Computed values

## BiInO4 (Cmmm)
HSE results
calculated minimum direct band gap: 0.94 eV
theoretical density: 8.12 g/cm³
decomposition energy ΔEd (compound minus competing phases): 55 meV atom⁻¹

## orthorhombic perovskite gadolinium orthogallate
PBE0 results
calculated minimum direct band gap: 6.45 eV
calculated fundamental gap including spin–orbit effects: 6.44 eV
theoretical density: 8.14 g/cm³
decomposition energy ΔEd (compound minus competing phases): 39 meV atom⁻¹

## NaBi5O8 (P-1)
HSE results
calculated minimum direct band gap: 3.24 eV
calculated fundamental gap including spin–orbit effects: 3.19 eV

## lithium metatitanate (Li2TiO3) (C2/c)
HSE results
calculated minimum direct band gap: 4.18 eV
theoretical density: 3.55 g/cm³
decomposition energy ΔEd (compound minus competing phases): 9 meV atom⁻¹
observed: Li2TiO3 (β, C2/c): density 3.413 g/cm³ (ceramic, biphasic sample, nominal 20 mol% Li2TiO3 in Li4SiO4, XRD Rietveld refinement)

## sodium hexafluoroarsenate (NaAsF6) (Fm-3m)
HSE results
calculated minimum direct band gap: 8.10 eV

## alpha-silver gallium oxide
HSE results
calculated minimum direct band gap: 3.39 eV
calculated fundamental gap including spin–orbit effects: 1.99 eV
observed: band gap 2.4 eV (α); AgGaO2 (β, cristobalite structure, Pna21): band gap 2.18 eV

## Ge3SiTe4 (Pmn21)
HSE results
calculated minimum direct band gap: 0.48 eV
calculated fundamental gap including spin–orbit effects: 0.36 eV

## Li2MnN2 (Ibam)
r2SCANh results
calculated minimum direct band gap: 1.88 eV
theoretical density: 3.18 g/cm³
decomposition energy ΔEd (compound minus competing phases): 46 meV atom⁻¹

## BaSiN2 (Cmce)
HSE results
calculated minimum direct band gap: 4.30 eV
theoretical density: 5.30 g/cm³
decomposition energy ΔEd (compound minus competing phases): -130 meV atom⁻¹
observed: optical gap 4.1 eV (roughly, at an unstated temperature)

## lanthanum diphosphide (LaP2) (Cc)
HSE results
calculated minimum direct band gap: 1.31 eV

## chalcopyrite AGSe (I-42d)
r2SCANh results
calculated minimum direct band gap: 1.46 eV
calculated fundamental gap including spin–orbit effects: 1.41 eV
theoretical density: 5.62 g/cm³
decomposition energy ΔEd (compound minus competing phases): -54 meV atom⁻¹
observed: band gap 1.83 eV (chalcopyrite, 300 K), band gap 1.7 eV (optical absorption edge), density 5.84 g/cm³ (chalcopyrite, X-ray)

## Y5Re2O12 (C2/m)
r²SCAN results
calculated minimum direct band gap: 0.28 eV

## Tl2PbZrSe4 (C2/c)
HSE results
calculated minimum direct band gap: 1.81 eV
calculated fundamental gap including spin–orbit effects: 0.88 eV

## MgZnS2 (Pmn21)
HSE results
calculated minimum direct band gap: 3.89 eV

## chalcopyrite silver indium sulfide (I-42d)
HSE results
calculated minimum direct band gap: 1.47 eV
calculated fundamental gap including spin–orbit effects: 1.46 eV
observed: band gap 1.9 eV (chalcopyrite, direct, at unspecified low temperature, electroreflectance), band gap 1.87 eV (300 K)

## CuAlOSe (P21/c)
HSE results
calculated minimum direct band gap: 2.19 eV
calculated fundamental gap including spin–orbit effects: 2.13 eV

## HfZr2N4 (Pnma)
HSE results
calculated minimum direct band gap: 1.18 eV
calculated fundamental gap including spin–orbit effects: 1.11 eV

## beta-Ga2O3 (C2/m)
HSE results
calculated minimum direct band gap: 4.26 eV
calculated fundamental gap including spin–orbit effects: 4.24 eV
observed: smallest direct gap 4.9 eV (β, ARPES), band gap 4.85 eV (beta, monoclinic)

## InSnTe (R-3m)
HSE results
calculated minimum direct band gap: 0.35 eV
calculated fundamental gap including spin–orbit effects: 0.21 eV

## Ca3AlN3 (P21/c)
r²SCAN results
calculated minimum direct band gap: 3.22 eV

## silver copper sulfide (AgCuS) (Cmcm)
HSE results
calculated minimum direct band gap: 1.02 eV
calculated fundamental gap including spin–orbit effects: 1.03 eV
observed: AgCuS (room-temperature orthorhombic (beta), Cmc21): band gap 0.9 eV (optical diffuse reflectance)

## Zn3Al2SeS5 (R3)
HSE results
calculated minimum direct band gap: 3.48 eV
calculated fundamental gap including spin–orbit effects: 3.41 eV

## Ag2CdSiSe2S2 (Pc)
HSE results
calculated minimum direct band gap: 2.09 eV
calculated fundamental gap including spin–orbit effects: 2.08 eV
theoretical density: 4.95 g/cm³
decomposition energy ΔEd (compound minus competing phases): 24 meV atom⁻¹

## BaIn2Se4 (Fddd)
HSE results
calculated minimum direct band gap: 2.69 eV
calculated fundamental gap including spin–orbit effects: 2.55 eV
theoretical density: 5.04 g/cm³
decomposition energy ΔEd (compound minus competing phases): -48 meV atom⁻¹
observed: band gap 2.62 eV (single crystal, 11 K, optical energy gap)

## RbTiTaO5 (Pnma)
HSE results
calculated minimum direct band gap: 4.86 eV

## Al2SbP (P-4m2)
HSE results
calculated minimum direct band gap: 1.24 eV
calculated fundamental gap including spin–orbit effects: 1.07 eV
theoretical density: 3.49 g/cm³
decomposition energy ΔEd (compound minus competing phases): 77 meV atom⁻¹

## CaMn2Bi2 (P-3m1)
r²SCAN results
calculated minimum direct band gap: 0.94 eV

## GeSbSe (C2/m)
HSE results
calculated minimum direct band gap: 1.15 eV

## PbTi2O6 (Pbcn)
HSE results
calculated minimum direct band gap: 3.44 eV

## 2H-silicon carbide
HSE results
calculated minimum direct band gap: 5.06 eV
observed: SiC (cubic, F-43m): smallest direct gap 6.0 eV (300 K)

## Ba6Lu2W3O18 (R-3m)
HSE results
calculated minimum direct band gap: 4.28 eV
theoretical density: 7.92 g/cm³
decomposition energy ΔEd (compound minus competing phases): -21 meV atom⁻¹

## Ce2FeO5 (Pnma)
HSE results
calculated minimum direct band gap: 0.34 eV
calculated fundamental gap including spin–orbit effects: 0.34 eV